Computed values

We ran DFT-LDA on 2H-MoTe₂ (-1% uniaxial strain parallel to [11̄00]) and found that its volume is 24 Å³/atom. Experimentally, unstrained MoTe2 (P63/mmc) has a volume of 24.96 Å³/atom (diffraction).
When γ-CsPbI3 (Pnma) (-1.6% uniaxial strain along [100]) is calculated with hybrid DFT (HSE06), the volume is 47 Å³/atom. In experiments on unstrained CsPbI3 (Pnma), the volume is 44.51 Å³/atom (295 K, diffraction).
We ran DFT (PBEsol) on MgCuP (magnesium copper phosphide) (F4̄3m) and found that its volume is 16 Å³/atom.
We ran DFT-LDA on MoVW₂ intermetallic (F4̄3m) and found that its volume is 15 Å³/atom.